Calculated properties

## CaAl2TiO6 [R3, No. 146]
r²SCAN results
energy of formation: -3.28 eV/atom

## AgAl [P4/mmm, No. 123]
LDA results
density of states within about 0.2 eV of the Fermi level: 0.361 states/eV per atom
mean Fermi velocity: 9.697 10⁵ m/s
Drude plasma energy (mean over directions): 8.403 eV
Drude plasma energy (in the basal plane): 8.311 eV
Drude plasma energy (along c): 8.583 eV
resistivity times mean free path, ρλ (mean over directions): 7.864 10⁻¹⁶ Ω m²

## ZrGaSe [P4/nmm]
HSE06 results
lowest optical phonon at the zone centre (negative if imaginary): 90.33 cm⁻¹

## SrMgAl4 [P6/mmm, No. 191], +1% strain applied along the [11-20] axis
SCAN results
calculated band gap: 0.00 eV

## MgTiCuZn [F-43m], at 20 GPa
PET-OMat-S (machine-learned potential) results
volume: 13.2 Å³/atom

## Ga2BNP2 [Cm, No. 8]
PBEsol results
lattice constant a: 11.22 Å
lattice constant b: 3.391 Å
lattice constant c: 4.876 Å
density: 4.462 g/cm³
mean distance to the nearest neighbour: 1.856 Å
β of the conventional cell: 114.8 °

## ordered SrTe0.25Se0.75 [R-3m, No. 166]
RS-DDH results
calculated smallest direct gap: 3.599 eV

## Al3PBiSb [P3m1, No. 156]
PBE0 results
calculated band gap: 1.12 eV

## ordered Mg0.5Cd0.5Mn2Te3 [P3m1, No. 156]
MS2 results
remark: not the ground state
net moment: 1.67 μB/atom

## AgZn4 [C2/m]
PET-MAD-S 1.6 (machine-learned potential) results
lowest optical phonon at the zone centre (negative if imaginary): 78.79 cm⁻¹

## IrPt2Pd [P4/mmm]
PBEsol results
volume: 14.7 Å³/atom

## SrAu2Si2 [I4/mmm]
optPBE-vdW results
lowest optical phonon at the zone centre (negative if imaginary): 46.89 cm⁻¹

## Ta5Zr [P2/m, No. 10]
PBEsol results
density of states within about 0.4 eV of the Fermi level: 1.405 states/eV per atom
highest zone-centre vibration of the computed cell: 177.6 cm⁻¹

## SnPtTe4 [Imma, No. 74]
PBEsol results
remark: without LO-TO splitting
top optical phonon: 177 cm-1

## cubic Ca2Sn, uniaxial [001] strain of +2%, laterally clamped
PBEsol+SOC results
calculated band gap: 0.51 eV
experiment: unstrained Ca2Sn (PbCl2 type, Pnma): band gap = 0.9 eV

## Ca4AsSbO [I4mm, No. 107], -0.8% biaxial strain parallel to (100)
MACE-MPA-0 (machine-learned potential) results
energy relative to the unstrained cell: 0.938 meV/atom
mean in-plane stress, positive in tension: -0.763 GPa

## TiTaRu4Al2 [P4/mmm, No. 123]
PBEsol results
volume: 14.0 Å³/atom

## CuAlO2 [I-42d, No. 122]
vdW-DF2 results
volume: 11.9 Å³/atom
experiment: CuAlO2 (R-3m): volume = 10.04 Å³/atom (diffraction)

## Ba2SrPbTeS3 [Pm, No. 6]
PBEsol results
mean electronic relative permittivity: 6.771
long-wavelength refractive index (mean over directions): 2.602

## BaCdOSe [P63mc, No. 186]
r²SCAN+rVV10 results
energy of formation: -1.89 eV/atom

## LuSbO4 [C2/m, No. 12]
PBEsol results
bulk modulus: 141 GPa

## LiVTe2 [P63/mmc, No. 194], -1% biaxial strain parallel to (0001)
r²SCAN results
lowest optical phonon at the zone centre (negative if imaginary): 35.70 cm⁻¹

## Al3GaN3As [Cm, No. 8]
HSE06 results
volume: 13.1 Å³/atom

## HfAuAl [P-6m2, No. 187]
LDA results
volume: 17.3 Å³/atom

## ordered CaSe0.25Te0.75 [R3m, No. 160]
HSE06 results
calculated smallest direct gap: 3.539 eV
hole mass (harmonic mean over directions): 1.672 m_e

## Ti2NbSb [P4/mmm, No. 123]
MACE-MPA-0 (machine-learned potential) results
bulk modulus: 137 GPa

## BaAgI3 [C2/m, No. 12]
PBEsol results
mean electron mass: 0.28 m_e

## K2AuBr2Cl2 [Cmmm, No. 65]
HSE06 results
remark: doubtful: a missing or small moment may come from starting with too little spin, or none
calculated band gap: 0.00 eV

## TaMoRu4Pt2 [I4/mmm, No. 139]
SevenNet-l3i5 (machine-learned potential) results
shear modulus (Hill average): 74.54 GPa
Young's modulus (Hill average): 204.6 GPa
elastic constant C11: 366.2 GPa
elastic constant C12: 184.5 GPa
elastic constant C13: 243.2 GPa
elastic constant C33: 333.0 GPa

## LiBeP [R-3m, No. 166]
PET-OMAD-S+D3(BJ) (machine-learned potential) results
lowest optical phonon at the zone centre (negative if imaginary): 129.3 cm⁻¹
mean lattice thermal conductivity at 300 K: 21.04 W/(m K)
lattice thermal conductivity across the c axis at 300 K: 24.99 W/(m K)
lattice thermal conductivity along the c axis at 300 K: 13.15 W/(m K)
mean lattice thermal conductivity at 300 K with a single isotope of each element: 21.35 W/(m K)

## Cu3Al [I4/mmm, No. 139]
r²SCAN results
bulk modulus: 150 GPa

## SnC [P42/mnm, No. 136], +1% strain applied along the [001] axis
rev-vdW-DF2 results
energy relative to the unstrained cell: 1.184 meV/atom
uniaxial stress, positive in tension: 2.276 GPa